[r²SCAN] Ca2Sn3O8 (R-3m): clamped-ion permittivity ε_∞ computed with the r2SCAN functional = 3.43
[r²SCAN+rVV10 with HSE06 band edges] KNbO3 (100) (Amm2)/InGaN2 (100) (Pmc21) [wurtzite (11-20)] heterostructure: barrier height for holes going from the film to the substrate = -1.84 eV, barrier height for electrons going from the substrate to the film = -0.142 eV
[r²SCAN+rVV10] InSe (0001) (P-6m2)/BaTiO3 (100) (P4mm) junction: separation work = 0.336 J/m^2, smallest cross-interface atomic separation = 3.07 Å, interface dipole potential step ΔV = -0.238 eV
[r²SCAN+rVV10 with HSE06 band edges] Sn (100) on a corundum-structured Al2O3 (01−12) substrate: electron Schottky barrier = 3.95 eV
[r²SCAN+rVV10] SrHg (110) (Pm-3m)/SrF2 (110) (Fm-3m) junction (remark: this method failed a lab check: work of separation): separation work = 0.864 J/m^2
[r²SCAN+rVV10] BaCdO2 (Pnma): bulk modulus B = 99 GPa
[r²SCAN+rVV10 with HSE06 band edges] CuInSe2 (110) (I-42d)/InGaAs2 (100) (P-4m2) [zincblende (110)] heterostructure: barrier height for holes going from the film to the substrate = -0.309 eV, barrier height for electrons going from the substrate to the film = -0.126 eV
[r²SCAN+rVV10 with HSE06 band edges] Ca4P2O (001) (I4/mmm)/MoTe2 (0001) (P63/mmc) heterostructure: barrier height for holes going from the film to the substrate = 0.555 eV, barrier height for electrons going from the substrate to the film = 1.38 eV
[r²SCAN+rVV10 with HSE06 band edges] LaAlO3 (110) (Pm-3m)/Bi2Te3 (0001) (R-3m) heterostructure: barrier height for holes going from the film to the substrate = -1.87 eV, barrier height for electrons going from the substrate to the film = 2.73 eV
[r²SCAN+rVV10 with HSE06 band edges] TiN (100) (Fm-3m)/Rb2P3 (111) (Fmmm) interface (remark: this method failed a lab check: a barrier's change between two metals on one substrate): electron Schottky barrier = 0.621 eV, hole Schottky barrier = 0.736 eV
[r²SCAN] Hf2N (P42/mnm): formation enthalpy = -1.35 eV per atom
[r²SCAN] LiSiSe2 (P-1): work of adhesion W_ad on Ag(111) (r2SCAN) = 0.27 J/m^2, r2SCAN interface energy with Ag(111) = 0.81 J/m^2, wetting ratio W_ad/2γ with Ag(111) (r²SCAN) = 0.15
[r²SCAN+rVV10] Pm-3m Ca3PN(100) on Pm-3m BaSnO3(100): separation work = 2.33 J/m^2, smallest cross-interface atomic separation = 2.00 Å, interface dipole potential step ΔV = -0.979 eV
[r²SCAN+rVV10] Bi2OS2 (001) (P4/nmm)/CaS (100) (Fm-3m) junction: separation work = 0.876 J/m^2, smallest cross-interface atomic separation = 2.92 Å, interface dipole potential step ΔV = 0.610 eV
[r²SCAN+rVV10 with HSE06 band edges] Pt2Si (100) (I4/mmm)/Ge (100) (Fd-3m) interface, fit 3 (remark: this method failed a lab check: a barrier's change between two metals on one substrate): electron Schottky barrier = 0.735 eV, hole Schottky barrier = -0.0639 eV
[HSE06 with r²SCAN's spin-orbit shift] vertical CF/TiNBr heterostructure of monolayers: calculated E_g(bottom layer) = 1.60 eV, calculated E_g(top layer) = 4.91 eV
[r²SCAN+rVV10] TmTl (111) (Pm-3m)/Ca (111) (Fm-3m) junction: separation work = 1.61 J/m^2, smallest cross-interface atomic separation = 2.95 Å, contact potential difference (CPD) = 1.15 eV
[r²SCAN+rVV10] NbAs2 (10-1) (C2/m)/Zr3Al3C5 (0001) (P63/mmc) junction: separation work = 2.12 J/m^2, smallest cross-interface atomic separation = 2.49 Å, contact potential difference (CPD) = 2.20 eV
[r²SCAN+rVV10] NbSe3 (10-1) (P21/m)/RbYS2 (0001) (R-3m) junction (remark: this method failed a lab check: work of separation): separation work = 0.308 J/m^2
[r²SCAN+rVV10] R-3m CaCN2(11-20) on Pm-3m BaSnO3(110): separation work = 1.33 J/m^2, smallest cross-interface atomic separation = 2.11 Å, interface dipole potential step ΔV = -1.09 eV
[r²SCAN+rVV10 with HSE06 band edges] Bi (01-12) (R-3m)/BaSiN2 (010) (Cmce) interface (remark: this method failed a lab check: a barrier's change between two metals on one substrate): electron Schottky barrier = 3.66 eV, hole Schottky barrier = 0.474 eV
[r²SCAN+rVV10] Hg2GeSe4 (001) (I-4)/ZnAl2O4 (100) (Fd-3m) junction: smallest cross-interface atomic separation = 2.23 Å
[r²SCAN+rVV10] monolayer SnO on Sb(0001): unrelaxed work of adhesion = 0.299 J/m^2, height of the monolayer above the substrate surface = 2.99 Å, work function Φ of the contact = 4.21 eV, change in vacuum level upon adsorption of the 2D material = -0.251 eV
[r²SCAN+rVV10] NdS2 (100) (P21/c)/CaS (100) (Fm-3m) junction: separation work = 1.20 J/m^2, smallest cross-interface atomic separation = 2.70 Å, interface dipole potential step ΔV = 1.43 eV
[r²SCAN+rVV10] N2 Zr3 (R-3c, no. 167): r2SCAN+rVV10 work of adhesion W_ad with Mg(0001) = 2.57 J/m^2
[r²SCAN+rVV10] Hf2S (10-10) (P63/mmc)/BeTe (110) (F-43m) junction (remark: this method failed a lab check: work of separation): separation work = 0.724 J/m^2
[HSE06 with r²SCAN's spin-orbit shift] MoTeSe on WSeTe: calculated E_g(bottom layer) = 1.49 eV, calculated E_g(top layer) = 1.59 eV
[r²SCAN+rVV10] Fe3Al (111) (Fm-3m)/PtS2 (0001) (P-3m1) junction: smallest cross-interface atomic separation = 2.20 Å, interface dipole potential step ΔV = -1.92 eV
[r²SCAN+rVV10 with HSE06 band edges] Ar (111) (Fm-3m)/Bi2Te3 (0001) (R-3m) heterostructure: barrier height for holes going from the film to the substrate = -5.61 eV, barrier height for electrons going from the substrate to the film = 4.54 eV
[r²SCAN with HSE06 band edges] Hf/Si (110): electron Schottky barrier = 0.316 eV, hole Schottky barrier = 0.803 eV; vs expt.: Hf on Si: Schottky barrier for electrons = 0.58 eV (300 K, n-type, highest reported value), Schottky barrier for holes = 0.63 eV (p-type)
[r²SCAN] Al1 Ba1 Ge1 (P-6m2, no. 187): calculated band gap = 0.00 eV; vs expt.: band gap = 0 eV (a metal, no gap)
[r²SCAN+rVV10 with HSE06 band edges] BiCuS2 (001) (Pnma)/SmSF (001) (P4/nmm) heterostructure (remark: 4f levels left out): barrier height for holes going from the film to the substrate = 1.25 eV, barrier height for electrons going from the substrate to the film = 0.412 eV